GGA-PBEsol run on InAlSe3 in C2/m, +4.5% uniaxial strain along [100] finished: strain energy per atom = 5.425 meV atom⁻¹, uniaxial normal stress (compression negative) = 1.663 GPa
r²SCAN run on Mg5ZnO6 in P31m, +2% biaxial strain in the (10-10) plane (remark: doubtful) finished: mh* (harmonic average over directions) = 1.556 m₀
DFT-LDA run on Ti2LaKO6 in No. 123 (remark: doubtful) finished: mh* (harmonic average over directions) = 1.164 m₀
PET-OMAD-S (machine-learned potential) run on Ti6InPb in P-6m2, -1% biaxial strain in the (11-20) plane finished: strain energy per atom = -0.223 meV atom⁻¹, average of the two in-plane principal stresses (tension taken as positive) = -0.292 GPa
GGA-PBEsol run on Si2CGe in No. 122, +2% biaxial strain parallel to (001), zero out-of-plane strain finished: calculated band gap Eg = 0.3 eV
GGA-PBE run on Ti2CoP2 in P63/mmc finished: max. atomic spin moment ms = 0.280 μ_B
GGA-PBE run on ordered Hf0.25Ti0.75Si2 in No. 21, -3.6% biaxial strain parallel to (001), zero out-of-plane strain (remark: doubtful) finished: strain energy per atom = 57.09 meV atom⁻¹
r²SCAN run on ordered W0.5Mo0.5N in No. 25, under biaxial strain of +4.5% in the (010) plane finished: DOS at the Fermi level = 0.555 states/eV per atom, average Fermi velocity = 5.042 10⁵ m/s
r²SCAN run on LiHgCrF6 in P-31c finished: max. atomic spin moment ms = 2.860 μ_B
r²SCAN run on InGaTeSe in P2/m, -0.8% uniaxial strain along [001] finished: lattice parameter a = 7.180 Å, b lattice parameter = 4.194 Å, lattice parameter c = 10.25 Å, ρ = 6.309 g/cm3, mean distance to the closest neighbouring atom = 2.888 Å, shortest Se nearest-neighbour distance = 2.850 Å
RPBE run on GeTe, two-dimensional crystal finished: E_vac − E_VBM = 4.3 eV
PET-OMat-S (machine-learned potential) run on Fe3Ni2 in P4/mmm, -2% biaxial strain in the (001) plane finished: strain energy per atom = 6.970 meV atom⁻¹, average of the two in-plane principal stresses (tension taken as positive) = -5.055 GPa
HSEsol run on rock-salt CrN in Fm-3m (remark: not the ground state) finished: magnetic moment per atom = 1.5 μB per atom
PW91 run on monoclinic LiBO2, 6 GPa finished: volume per atom = 8 Å³/atom; vs observed: LiBO2 (P21/c) at ambient pressure: volume 9.26 Å³/atom (diffraction)
r²SCAN run on Ta2O5 in No. 8 (remark: doubtful: the result may have an error that comes from the set-up or the analysis) finished: maximum first-shell O–neighbour separation r_max = 2.418 Å
MACE-MPA-0 (machine-learned potential) run on WS2, two-dimensional crystal, +1% uniaxial strain along the shortest lattice vector (remark: without LO-TO splitting) finished: highest-frequency Γ mode without LO–TO splitting = 419 1/cm